DFT results

Ba3Y2Cu2PtO10 in No. 12
functional: r²SCAN+U
volume: 14.4 Å^3/atom
measured: volume 14.38 Å³/atom (diffraction)

Cs4AuCl3 in No. 229
functional: r2SCAN meta-GGA
magnetization M: 0.00 μ_B/atom

Ti2Ta2N5 in No. 12
functional: r2SCAN meta-GGA
magnetization M: 0.00 μ_B/atom

Lu3B3N in No. 164, spin-orbit: if heavy
functional: Ziman's formula (on r²SCAN's electron-phonon coupling, with PBEsol's spin-orbit correction)
relative increase in electron-phonon resistivity with temperature at room temperature in r²SCAN (spin-orbit correction included, if any): 0.474 % per K

Gd5Sc3O12 in P1
functional: r2SCAN meta-GGA
min. optical phonon freq. (Γ point): 82 1/cm

Ni3Si2 in No. 11, (112) facet, no spin
functional: r2SCAN meta-GGA
work function: 4.91 eV

ZnIn2Ga2As4Te in No. 160, (11-20) facet
functional: r²SCAN+rVV10
γ_surf: 0.65 J/m2

V3Cr3GaGe in No. 206
functional: r²SCAN, Reuss's bound at 300 K
bulk modulus (Reuss bound) at room temperature calculated with r²SCAN: 98.5 GPa